First-principles data

Formula & Space group & System & Method & Remark & Result & experiment \\
\hline
Hf4NO & P-1, triclinic & - & LDA & - & average DOS within approximately ±0.4 eV of the Fermi level 0.482 states/eV per atom & - \\
Co2NiCuAl4 & Amm2, orthorhombic & - & HSE06 & - & average DOS within approximately ±0.4 eV of the Fermi level 0.283 states/eV per atom & - \\
TaNb2WP4 & Pmm2 & Hf substituting for Nb (site 2 of 2), 1 in 8 & HISS & - & average DOS within approximately ±0.4 eV of the Fermi level 0.252 states/eV per atom & - \\
La6RhTe2 & P31m, trigonal & - & BEEF-vdW & - & average DOS within approximately ±0.4 eV of the Fermi level 1.182 states/eV per atom & - \\
Fe5Si3 & P63/mcm & Au substituting for Si, 1 in 12 & LDA & - & average DOS within approximately ±0.4 eV of the Fermi level 0.898 states/eV per atom; spin polarization P close to the Fermi level -48.63 %; net magnetic moment of the simulation cell (spin only) 34.8 μ_B; highest spin magnetic moment among all atomic sites 2.468 μ_B & - \\
Heusler MnCo2Ge & - & - & HSE06 & - & average DOS within approximately ±0.4 eV of the Fermi level 0.384 states/eV per atom; spin polarization P close to the Fermi level -12.66 %; highest spin magnetic moment among all atomic sites 3.578 μ_B & ordered moment 3.25 μB (for Mn, XMCD) \\
Sr3Zn8Ga3 & P-1 & neutral Zn vacancy (9-fold site), 28-atom cell & r2SCAN+rVV10 & - & average DOS within approximately ±0.4 eV of the Fermi level 0.380 states/eV per atom & - \\
LaRh2P2 & P4/nmm, tetragonal & neutral vacancy on the Rh sublattice (5-fold site), 40-atom supercell & AM05 & - & average DOS within approximately ±0.4 eV of the Fermi level 0.569 states/eV per atom & - \\
Ca3Ag2Ge4 & C2/m, monoclinic & Sb at the Ge position (3-fold site), 1 in every 12 substituted & HSE06 & - & average DOS within approximately ±0.4 eV of the Fermi level 0.267 states/eV per atom & - \\
Sr4TiCoO8 & Cmmm, orthorhombic & - & PBEsol & doubtful: the average over energy may be far from the value at the Fermi level itself, and can even change the other way & average DOS within approximately ±0.4 eV of the Fermi level 0.328 states/eV per atom & - \\
Zr4Sn2CN & P-3m1 & neutral Sn-on-Zr antisite (next to 3 C), 32-atom cell & PBEsol & - & average DOS within approximately ±0.4 eV of the Fermi level 0.416 states/eV per atom & - \\
Sc5CCl8 & C2/m, monoclinic & - & mBEEF & - & average DOS within approximately ±0.4 eV of the Fermi level 0.332 states/eV per atom & - \\
V2Pt3 & I4/mmm & - & r2SCAN & - & average DOS within approximately ±0.4 eV of the Fermi level 0.751 states/eV per atom & - \\
Mn3FeSi4 & R3, rhombohedral & - & HSE06 & - & average DOS within approximately ±0.4 eV of the Fermi level 0.284 states/eV per atom; spin polarization P close to the Fermi level -21.59 %; highest spin magnetic moment among all atomic sites 2.985 μ_B & - \\
YRuAl11 & P-1, triclinic & neutral vacancy on the Al sublattice (next to 12 Al, 1 Ru and 1 Y), 26-atom supercell & r2SCAN+SOC & - & average DOS within approximately ±0.4 eV of the Fermi level 0.368 states/eV per atom & - \\
InBi & P4/nmm & Se substituting for In, 1 in 16 & PBEsol & - & average DOS within approximately ±0.4 eV of the Fermi level 0.411 states/eV per atom & - \\
Nb3MoCo8 & P3m1 & Cu substituting for Co (site 4 of 4), 4.17% Cu & PBEsol & - & average DOS within approximately ±0.4 eV of the Fermi level 1.500 states/eV per atom; spin polarization P close to the Fermi level -1.05 %; net magnetic moment of the simulation cell (spin only) 1.724 μ_B; highest spin magnetic moment among all atomic sites 0.236 μ_B & - \\
NiAu3 & I4/mmm, tetragonal & Pd at the Au position (site 3 of 3), 3.33% Pd doping & HSE06 & doubtful & average DOS within approximately ±0.4 eV of the Fermi level 0.336 states/eV per atom & - \\
Ta2Mo2CN3 & P3m1, trigonal & W at the Mo position (next to 3 C and 3 N), 12.5% W doping & PBEsol & - & average DOS within approximately ±0.4 eV of the Fermi level 0.317 states/eV per atom & - \\
LaZr4Se8 & R-3m, rhombohedral & S at the Se position (3-fold site), 1 in every 16 substituted & HSE06 & - & average DOS within approximately ±0.4 eV of the Fermi level 0.317 states/eV per atom & - \\
VWSn & I4/mmm & Ta substituting for V, 1 in 10 & r2SCAN & - & average DOS within approximately ±0.4 eV of the Fermi level 0.756 states/eV per atom & - \\
D019 Fe3Ga & P63/mmc, hexagonal & Au at the Ga position, 1 in every 6 substituted & HISS & - & average DOS within approximately ±0.4 eV of the Fermi level 0.335 states/eV per atom; spin polarization P close to the Fermi level -28.16 %; net magnetic moment of the simulation cell (spin only) 53.49 μ_B; highest spin magnetic moment among all atomic sites 3.231 μ_B & - \\
Mg6Ga5N & R-3c, rhombohedral & Si at the Ga position (10-fold site), 1 in every 10 substituted & SOGGA & - & average DOS within approximately ±0.4 eV of the Fermi level 0.295 states/eV per atom & - \\
ScHf2Cu9 & C2/m, monoclinic & Au at the Cu position (site 3 of 3), 1 in every 27 substituted & r2SCAN & - & average DOS within approximately ±0.4 eV of the Fermi level 0.751 states/eV per atom & - \\